Simulation summary

Calculations on kyawthuite (BiSbO$_{4}$) with HSE06 yield a calculated lowest direct bandgap of 4.57 eV. Calculations on TiSn2O4 in P42/mbc with HSE06 yield a calculated lowest direct bandgap of 1.95 eV and a calculated band-gap energy (incl. SOC) of 1.91 eV. Measurements on it find an optical gap of 1.5 eV (roughly, the onset of the photovoltage, at an unstated temperature, by surface photovoltage spectroscopy, on a powder) and a band gap of 1.5 eV (powder, surface photovoltage spectroscopy). Calculations on Al2TeSe2 in I41md with HSE06 yield a calculated lowest direct bandgap of 3.40 eV and a calculated band-gap energy (incl. SOC) of 3.14 eV. With HSE06, we obtain for Zn$_{3}$SbI$_{2}$Cl in Pm, monoclinic a calculated lowest direct bandgap of 1.57 eV. With HSE06, we obtain for AlGd$_{3}$O$_{6}$ in Cmc2$_{1}$, orthorhombic a calculated lowest direct bandgap of 5.93 eV and a calculated band-gap energy (incl. SOC) of 5.79 eV. Calculations on Fe$_{2}$Ba$_{3}$O$_{6}$ in R-3, rhombohedral with HSE06 yield a calculated lowest direct bandgap of 4.22 eV. With HSE06, we obtain for Hf3GeO8 in I-42m a calculated lowest direct bandgap of 6.57 eV, a calculated band-gap energy (incl. SOC) of 6.36 eV, a mass per unit volume of 9.44 g cm⁻³ and a decomposition energy (negative if stable) of 16 meV per atom. With HSE06+D3, we obtain for stannite-type InZn$_{2}$CuSe$_{4}$ a calculated lowest direct bandgap of 1.59 eV, a mass per unit volume of 5.65 g cm⁻³ and a decomposition energy (negative if stable) of 4 meV per atom. With HSE06, we obtain for TaTiGdO$_{6}$ in P312, trigonal a calculated lowest direct bandgap of 5.17 eV, a mass per unit volume of 7.00 g cm⁻³ and a decomposition energy (negative if stable) of 25 meV per atom. Calculations on ZnGaAlO4 in Imma with HSE06 yield a calculated lowest direct bandgap of 5.18 eV. With r2SCANh, we obtain for Tl3TaO4 in Imm2 a calculated lowest direct bandgap of 3.91 eV, a calculated band-gap energy (incl. SOC) of 3.29 eV, a mass per unit volume of 8.31 g cm⁻³ and a decomposition energy (negative if stable) of 42 meV per atom. With HSE06, we obtain for NaGeSbO$_{5}$ in C2/c, monoclinic a calculated lowest direct bandgap of 4.18 eV. Calculations on GaFeMgO$_{4}$ in Imma, orthorhombic with r2SCAN+U yield a calculated lowest direct bandgap of 2.13 eV and a calculated band-gap energy (incl. SOC) of 2.12 eV. Calculations on NbAlCa$_{2}$O$_{6}$ in P2$_{1}$/c, monoclinic with HSE06 yield a calculated lowest direct bandgap of 5.17 eV. With HSE06, we obtain for pyrochlore Hf$_{2}$Gd$_{2}$O$_{7}$ a calculated lowest direct bandgap of 5.04 eV and a calculated band-gap energy (incl. SOC) of 4.97 eV. Calculations on α′-Ga$_{2}$S$_{3}$ in Cc, monoclinic with HSE06 yield a calculated lowest direct bandgap of 2.93 eV, a calculated band-gap energy (incl. SOC) of 2.92 eV, a mass per unit volume of 3.51 g cm⁻³ and a decomposition energy (negative if stable) of -27 meV per atom. Experimentally, Ga2S3 (Cc) has a band gap of 3.05 eV (monoclinic, single crystal, 300 K, thermoreflectance), a band gap of 3.2 eV and a density of 3.65 g/cm³ (298 K).